{"formula": "InNaRb2I4", "sg": "P2/m, monoclinic", "case": "point defect Tl_{In}, on 1 of 4 sublattice sites", "xc": "hybrid DFT (HSE06)", "lattice constant a [Å]": 8.722, "lattice constant b [Å]": 5.026, "lattice constant c [Å]": 8.755, "mean distance from the doped site to its 6 nearest neighbours [Å]": 3.526, "change in volume per atom [%]": 0.154}
{"formula": "InGeTe3", "case": "P substituting for Te in a sheet, 16.7% P", "xc": "DFT (r2SCAN)", "lattice constant a [Å]": 6.970, "height between the outermost atoms [Å]": 3.914, "mean distance from the doped site to its nearest neighbour [Å]": 2.279, "change in area per atom [%]": -5.374}
{"formula": "Co2VSi3", "sg": "R3m, rhombohedral", "xc": "DFT (r2SCAN)", "lattice constant a [Å]": 3.743, "lattice constant c [Å]": 19.07}
{"formula": "ordered Sn0.75Ge0.25Se", "sg": "Pmn2_1, orthorhombic", "xc": "DFT (r2SCAN)", "lattice constant a [Å]": 11.95, "lattice constant b [Å]": 6.158, "lattice constant c [Å]": 6.052}
{"formula": "AlCu2Sc", "sg": "Fm-3m, cubic", "xc": "DFT (r2SCAN)", "lattice constant a [Å]": 6.165, "density [g/cm³]": 5.641, "mean distance to the nearest neighbour [Å]": 2.670, "shortest distance between two atoms [Å]": 2.670, "experiment": "a = 6.199 Å"}
{"formula": "Ga4Fe", "sg": "Im-3m, cubic", "xc": "DFT (r2SCAN)", "lattice constant a [Å]": 5.539}
{"formula": "SrP2", "sg": "P2_1/c, monoclinic", "case": "point defect Pb_{P} (site 1 of 3), on 1 of 24 sublattice sites", "xc": "DFT (r2SCAN)", "lattice constant a [Å]": 6.200, "lattice constant b [Å]": 12.02, "lattice constant c [Å]": 7.556, "mean distance from the doped site to its 2 nearest neighbours [Å]": 2.621, "change in volume per atom [%]": 2.264}
{"formula": "ordered Zr0.8Ti0.2C", "sg": "C2/m, monoclinic", "xc": "DFT (r2SCAN)", "lattice constant a [Å]": 5.691, "lattice constant b [Å]": 3.286, "lattice constant c [Å]": 13.50}
{"formula": "Ga4HgSb4Se", "sg": "R3m, rhombohedral", "case": "point defect Ge_{Ga} (site 4 of 4), on 1 of 16 sublattice sites", "xc": "DFT (r2SCAN)", "lattice constant a [Å]": 4.358, "lattice constant c [Å]": 53.27, "mean distance from the doped site to its 4 nearest neighbours [Å]": 2.703, "change in volume per atom [%]": 0.895}
{"formula": "In2Ir", "case": "(110) thin film, thickness ≈ 9 Å", "xc": "DFT-PBEsol", "lattice constant a [Å]": 4.471, "lattice constant b [Å]": 6.323, "mean distance to the nearest neighbour [Å]": 2.687, "height between the outermost atoms [Å]": 6.725}
{"formula": "BaCu2SnS4", "sg": "P3121", "case": "Se substituting for S (site 1 of 2), 1 in 12", "xc": "DFT (r2SCAN)", "lattice constant a [Å]": 6.408, "lattice constant c [Å]": 15.78, "mean distance from the doped site to its 3 nearest neighbours [Å]": 2.505, "change in volume per atom [%]": 1.212}
{"formula": "NbCo5Al4", "sg": "P4/mmm", "xc": "DFT (r2SCAN)", "lattice constant a [Å]": 2.793, "lattice constant c [Å]": 15.08}
{"formula": "NiCo2Ir", "sg": "P-6m2, hexagonal", "xc": "DFT (r2SCAN)", "lattice constant a [Å]": 2.601, "lattice constant c [Å]": 8.153, "density [g/cm³]": 12.82, "mean distance to the nearest neighbour [Å]": 2.498, "shortest distance between two atoms [Å]": 2.465}
{"formula": "GaAl3N4", "sg": "I-42m", "case": "As substituting for N, 1 in 20", "xc": "DFT (r2SCAN)", "lattice constant a [Å]": 4.459, "lattice constant c [Å]": 8.929, "mean distance from the doped site to its 4 nearest neighbours [Å]": 2.253, "change in volume per atom [%]": 4.131}
{"formula": "hexagonal copper(II) sulfide", "case": "point defect P_{S} (4-fold site), x_P = 16.7%", "xc": "DFT (r2SCAN)", "lattice constant a [Å]": 3.746, "lattice constant c [Å]": 16.41, "mean distance from the doped site to its 4 nearest neighbours [Å]": 2.241, "change in volume per atom [%]": -1.042}
{"formula": "Mn2TiSb", "sg": "Fm-3m, cubic", "case": "point defect Ge_{Sb}, on 1 of 8 sublattice sites", "xc": "DFT-PBEsol", "lattice constant a [Å]": 5.973, "mean distance from the doped site to its 8 nearest neighbours [Å]": 2.532, "change in volume per atom [%]": -1.112}
{"formula": "HNiOCl", "sg": "Cm, monoclinic", "case": "point defect Sb_{Ni}, on 1 of 9 sublattice sites", "xc": "DFT-PBEsol", "lattice constant a [Å]": 5.747, "lattice constant b [Å]": 3.310, "lattice constant c [Å]": 5.789, "mean distance from the doped site to its 3 nearest neighbours [Å]": 2.292, "change in volume per atom [%]": 3.998}
{"formula": "kesterite-type copper zinc germanium sulfide", "case": "point defect Ta_{Ge}, on 1 of 4 sublattice sites", "xc": "DFT (r2SCAN)", "lattice constant a [Å]": 5.309, "lattice constant c [Å]": 10.62, "mean distance from the doped site to its 4 nearest neighbours [Å]": 2.343, "change in volume per atom [%]": 1.003}
{"formula": "Al7As5Sb2", "sg": "R3m, rhombohedral", "case": "point defect Sn_{Al} (site 7 of 7), on 1 of 21 sublattice sites", "xc": "DFT (r2SCAN)", "lattice constant a [Å]": 4.141, "lattice constant c [Å]": 70.83, "mean distance from the doped site to its 4 nearest neighbours [Å]": 2.761, "change in volume per atom [%]": 1.466}
{"formula": "Heusler NbCo2Al", "sg": "Fm-3m", "xc": "DFT (r2SCAN)", "lattice constant a [Å]": 5.935, "experiment": "a = 5.946 Å (L2_1 (Heusler))"}
{"formula": "TaAlB", "sg": "C2/c", "case": "Ga substituting for B, 1 in 10", "xc": "DFT (r2SCAN)", "lattice constant a [Å]": 3.350, "lattice constant b [Å]": 14.57, "lattice constant c [Å]": 3.152, "mean distance from the doped site to its 2 nearest neighbours [Å]": 2.066, "change in volume per atom [%]": 3.088}
{"formula": "BaCa2Au2", "sg": "I4/mmm", "case": "Cu substituting for Au, 1 in 10", "xc": "DFT (r2SCAN)", "lattice constant a [Å]": 4.837, "lattice constant c [Å]": 13.28, "mean distance from the doped site to its 5 nearest neighbours [Å]": 3.027, "change in volume per atom [%]": -0.360}
{"formula": "cadmium cyanamide (CdCN2)", "sg": "R-3m, rhombohedral", "case": "point defect Mn_{Cd}, on 1 of 13 sublattice sites", "xc": "DFT (r2SCAN)", "lattice constant a [Å]": 3.531, "lattice constant c [Å]": 14.53, "mean distance from the doped site to its 6 nearest neighbours [Å]": 2.261, "change in volume per atom [%]": -1.069}
{"formula": "lanthanum arsenate (LaAsO4)", "sg": "I4_1/a, tetragonal", "case": "point defect Sn_{As}, on 1 of 4 sublattice sites", "xc": "DFT (r2SCAN)", "lattice constant a [Å]": 5.276, "lattice constant c [Å]": 11.87, "mean distance from the doped site to its 4 nearest neighbours [Å]": 1.955, "change in volume per atom [%]": 3.217}